Calculated properties

With HSE12s, we obtain for Sr2P (space group Pnnm) a D(E) averaged from about 0.2 eV below to about 0.2 eV above E_F of 0.806 states/eV per atom. Calculations on Cu3Au-type HfPt3 with TM yield a D(E) averaged from about 0.2 eV below to about 0.2 eV above E_F of 0.058 states/eV per atom. With rev-vdW-DF2, we obtain for La2YTi (space group Pmmm) (lattice parameters set to La2YSc values) a D(E) averaged from about 0.2 eV below to about 0.2 eV above E_F of 1.543 states/eV per atom. With HSE06, we obtain for TiNi4Au (space group F-43m) a D(E) averaged from about 0.2 eV below to about 0.2 eV above E_F of 0.424 states/eV per atom. Calculations on Rb2PdF5 (space group P4/mmm) (pressurized to 2.5 GPa) with HSE06 yield a D(E) averaged from about 0.2 eV below to about 0.2 eV above E_F of 0.053 states/eV per atom. Calculations on InBNAs (space group R3m) ([1-100]–[0001] shear strain: +4.5%) with r2SCAN+D3(BJ) yield a D(E) averaged from about 0.2 eV below to about 0.2 eV above E_F of 0.027 states/eV per atom. Calculations on NbRh (space group P4/mmm) ([100]–[001] shear strain: +1.2%) with LDA yield a D(E) averaged from about 0.2 eV below to about 0.2 eV above E_F of 0.831 states/eV per atom and an average Fermi velocity of 5.995 10⁵ m/s. Calculations on Rh4Pt (space group I4/m) (lattice parameters set to Rh4Ni values) with v2-sregTM yield a D(E) averaged from about 0.2 eV below to about 0.2 eV above E_F of 1.280 states/eV per atom. With AM05, we obtain for Pd4AgAl5 (space group P4/mmm) a D(E) averaged from about 0.2 eV below to about 0.2 eV above E_F of 0.292 states/eV per atom. With PBEsol, we obtain for ScNb3Zr2 (space group P-62m) (lattice parameters set to ScHf3Zr2 values) a D(E) averaged from about 0.2 eV below to about 0.2 eV above E_F of 1.354 states/eV per atom. When LuNi2B2C (I4/mmm) is measured, the plasma energy is 4 eV (single crystal), the plasma energy is 3.3 eV (in the basal plane, infrared reflectance) and the plasma energy is 4 eV (quoted from Bommeli et al. 1997). Calculations on lutetium nickel borocarbide (space group I4/mmm) with r2SCAN yield a D(E) averaged from about 0.2 eV below to about 0.2 eV above E_F of 0.502 states/eV per atom, a direction-averaged Drude plasma frequency of 4.801 eV, an in-plane Drude plasma frequency of 4.833 eV, an ω_p ∥ c of 4.737 eV, a product of resistivity and electron mean free path, averaged over directions of 9.586 10⁻¹⁶ Ω m² and a basal-plane resistivity scaling figure of merit (ρ_0λ) of 9.747 10⁻¹⁶ Ω m². Calculations on TiRuGe (space group P63/mmc) with r2SCAN (remark: doubtful) yield a D(E) averaged from about 0.2 eV below to about 0.2 eV above E_F of 0.581 states/eV per atom.